- B1 ZnO, -0.8% biaxial strain in the (001) plane: PBE+D3(BJ) (remark: doubtful) hole mass (harmonic mean over directions) 0.757 m_e; vs observed: unstrained ZnO (wurtzite, P63mc): hole mass = 0.59 m_e (single value)
- Ir2PtPdSi4 (Pm, No. 6), +1.6% biaxial strain in the (001) plane, other dimensions held: r2SCAN meta-GGA mean distance to the nearest neighbour 2.419 Å, shortest distance from Pt to its first shell of neighbours 2.448 Å, longest distance from Pt to its first shell of neighbours 3.021 Å
- Rb2PtS2 (Immm), -2.4% uniaxial strain along [100]: DFT (PBE) lattice constant a 3.598 Å, lattice constant b 7.447 Å, lattice constant c 10.05 Å, density 5.306 g/cm³, mean distance to the nearest neighbour 2.795 Å, shortest distance from Rb to its first shell of neighbours 3.425 Å; vs observed: Rb2PtS2 (Immm): a = 3.64, b = 7.33, c = 9.87 Å (diffraction, on the paper's own axes)
- Ni3Sb (Pmmn), +1% uniaxial strain along [001]: PET-OMAD-S (machine-learned potential) energy relative to the unstrained cell 0.546 meV/atom, uniaxial stress, positive in tension 1.424 GPa